- ordered Ge0.75Si0.25 (space group P-6m2), uniaxial strain ∥ [0001]: -1.5%: Tersoff (force field) cell volume per atom 21.7 Å^3/atom
- W2SSeTe2 (space group P3m1), at a pressure of 1 GPa: DFT-LDA cell volume per atom 20.4 Å^3/atom
- Co3Mn5 (space group I4/mmm): MACE-MPA-0 (machine-learned potential) cell volume per atom 10.8 Å^3/atom
- Ga6InP2Sb5 (space group R3m): DFT-LDA cell volume per atom 26.2 Å^3/atom
- GaAl (space group R-3m), -1% biaxial strain in the (0001) plane: DFT (PBEsol) (remark: doubtful: the k-mesh, or the interpolation on it, may be too coarse) cell volume per atom 16.9 Å^3/atom
- half-Heusler SnPtTi: DFT (PBE) cell volume per atom 20.2 Å^3/atom; vs lab value: volume 19.48 Å³/atom (diffraction)
- ordered GeS0.5Se0.5 (space group P4/mmm): PET-OMat-S (machine-learned potential) cell volume per atom 21.5 Å^3/atom
- MoO2Se (space group P4/mmm), at a pressure of 10 GPa: DFT (PBE) cell volume per atom 17.1 Å^3/atom
- WPCl (space group P-6m2): DFT-LDA cell volume per atom 16.5 Å^3/atom
- NiCo3Si8 (space group Cmmm), at a pressure of 16 GPa: DFT (PBE) cell volume per atom 11.9 Å^3/atom
- cubic PbTiO3 (space group Pm-3m): optB88-vdW cell volume per atom 12.6 Å^3/atom; vs lab value: PbTiO3 (P4mm): volume 12.63 Å³/atom (diffraction)
- TiSrO3 (space group P4mm): PET-OMat-S (machine-learned potential) cell volume per atom 12.3 Å^3/atom; vs lab value: TiSrO3 (Pm-3m): volume 11.85 Å³/atom (diffraction)
- Sc4C2TeSe (space group R3m): r2SCAN+D3(BJ) cell volume per atom 22.1 Å^3/atom
- HfSnO4 (space group I41/a): r2SCAN meta-GGA cell volume per atom 11.2 Å^3/atom
- NiCo3Fe4 (space group I4/mmm), under biaxial strain of +1.2% in the (100) plane: DFT (PBE) cell volume per atom 11.7 Å^3/atom
- Zr2Hf2C3N (space group R3m), uniaxial strain ∥ [0001]: -0.75%: MACE-MPA-0 (machine-learned potential) cell volume per atom 12.6 Å^3/atom
- ordered Mg0.75Zn0.25O (space group P4/mmm), uniaxial strain ∥ [001]: -1.5%: DFT (PBEsol) cell volume per atom 9.4 Å^3/atom
- CdSnSe2 (space group P4/mmm), uniaxial strain ∥ [001]: -1.2%: PET-OMAD-S (machine-learned potential) cell volume per atom 24.0 Å^3/atom
- PbGe3 (space group Cmcm): r2SCAN meta-GGA cell volume per atom 27.2 Å^3/atom
- In3P2As (space group Imm2): PET-OMat-S+D3(BJ) (machine-learned potential) cell volume per atom 26.5 Å^3/atom
- SnGe2Si3N8 (space group Pm), -2% uniaxial strain along [010]: PET-OMat-S (machine-learned potential) cell volume per atom 12.0 Å^3/atom
- Ti4CN3 (space group Cmmm), uniaxial strain ∥ [001]: +1.6%: GFN1-xTB (tight binding) cell volume per atom 9.4 Å^3/atom
- PtNi3SiGe3 (space group Pm): vdW-DF2 cell volume per atom 16.1 Å^3/atom
- NiGeS2 (space group P-3m1): MACE-MPA-0 (machine-learned potential) cell volume per atom 17.0 Å^3/atom
- Ni3PdGe4 (space group Pm), at a pressure of 5 GPa: DFT (PBE) cell volume per atom 14.1 Å^3/atom
- Sn2CuAu (space group P-3m1): DFT (PBE) cell volume per atom 21.5 Å^3/atom
- PbMg2 (space group Fm-3m), at a pressure of 8 GPa: MS2 cell volume per atom 23.0 Å^3/atom; vs lab value: PbMg2 (Fm-3m) at ambient pressure: volume 26.62 Å³/atom (diffraction)
- ordered Cd0.5Hg0.5Te (space group P-4m2), at a pressure of 2 GPa: Stillinger-Weber (force field) cell volume per atom 32.4 Å^3/atom
- Ba3Sn2Te7 (space group I4/mmm): DFT (PBEsol) cell volume per atom 36.2 Å^3/atom
- ordered ZnS0.75Se0.25 (space group R3m): PET-OMat-S+D3(BJ) (machine-learned potential) cell volume per atom 20.2 Å^3/atom
- AlBNP (space group P-6m2): vdW-DF-C09 cell volume per atom 14.1 Å^3/atom
- ordered CoGa0.5Al0.5 (space group P4/mmm), under biaxial strain of -0.8% in the (100) plane: optB88-vdW cell volume per atom 11.7 Å^3/atom